Calculated properties

monoclinic Rb₂AcYTe₄ (space group P2/m); SevenNet-l3i5 (machine-learned potential) (remark: without LO-TO splitting); top zone-centre optical mode 136 1/cm
orthorhombic CaGa₂Se₂Te₂ (space group Cccm); PBEsol; Debye characteristic temperature from elastic data 197.0 K
Ti4GaSn (space group P-6m2), -1.5% biaxial strain in the (11-20) plane; r2SCAN+SOC; volume 16.8 Å³/atom
Zr2PdAl3 (space group R-3m); PBEsol; volume 17.0 Å³/atom
trigonal HgZnS₂ (space group P3m1); LDA; lowest zone-centre optic mode frequency (negative when imaginary) 38.91 1/cm
LiCu3TiTe4 (space group P-43m); HISS; calculated bandgap energy 2.03 eV; vs observed: band gap = 1.34 eV (powder, diffuse reflectance)
cubic Nb₂MoRu (space group Fm3̄m); vdW-DF3-opt1; average DOS within approximately ±0.2 eV of the Fermi level 0.567 states/eV per atom; average Fermi velocity 3.613 10⁵ m/s
trigonal Ti₂NbAlC₂ (space group P3m1); MACE-MPA-0 (machine-learned potential); formation energy from the elements -0.75 eV per atom